DFT results

| Compound | Symmetry | expt. | Functional | Average volume per atom [Å³ per atom] |
|---|---|---|---|---|
| Ba$_{6}$MgGa$_{2}$ | Immm, #71 | - | r2SCAN | 46.4 |
| K$_{2}$Br$_{3}$F$_{6}$ | C2/c, #15 | - | r2SCAN | 23.2 |
| Y$_{6}$CTe$_{5}$ | C2/m, #12 | - | r2SCAN+rVV10 | 27.0 |
| BaPdCm$_{2}$O$_{5}$ | P4/mbm, #127 | - | r2SCAN | 14.8 |
| Y$_{4}$AgSe$_{3}$ | Cmmm, #65 | - | r2SCAN | 24.6 |
| KTl$_{2}$AlF$_{6}$ | Fm-3m, #225 | - | r2SCAN | 16.2 |
| Sc$_{2}$CoSi | Amm2, #38 | - | r2SCAN | 17.4 |
| MgZr$_{2}$Zn$_{2}$ | P4/mbm, #127 | - | r2SCAN | 19.2 |
| Ba2CaF8 | Cm | - | r2SCAN | 15.3 |
| UPt$_{4}$Au | F-43m, #216 | - | r2SCAN | 17.9 |
| RbDyMgTe$_{3}$ | Cmcm, #63 | - | r2SCAN+rVV10 | 35.1 |
| ScCuAg | I4mm | - | r2SCAN | 16.7 |
| Fe$_{5}$Pd | Cmmm, #65 | - | r2SCAN | 12.5 |
| Na2ThPuN4 | P2/m | - | r2SCAN | 15.6 |
| LaNiIn4 | Cmcm | volume 22.78 Å³/atom (diffraction) | r2SCAN | 23.0 |
| Mg$_{5}$Ag$_{4}$ | P6$_{3}$/mcm, #193 | - | r2SCAN | 18.7 |
| Rb | I41/amd | Rb (Im-3m): volume 88.14 Å³/atom (77 K, diffraction) | r2SCAN | 97.5 |
| PbY$_{2}$O$_{2}$ | I4/mmm, #139 | - | r2SCAN | 20.6 |
| ThMgAsN | R-3m, #166 | - | r2SCAN | 20.3 |
| Cu$_{9}$Au$_{2}$Zn | P4/mmm, #123 | - | r2SCAN | 12.7 |
| HgAt3 | C2 | - | r2SCAN+rVV10 | 43.2 |
| CsRbMnCl4 | P21/m | - | r2SCAN+U+rVV10 | 31.6 |
| Y8P3NTe4 | R-3m | - | r2SCAN | 24.8 |
| K$_{3}$Sc$_{2}$AlSe$_{6}$ | C2/m, #12 | - | r2SCAN+rVV10 | 25.0 |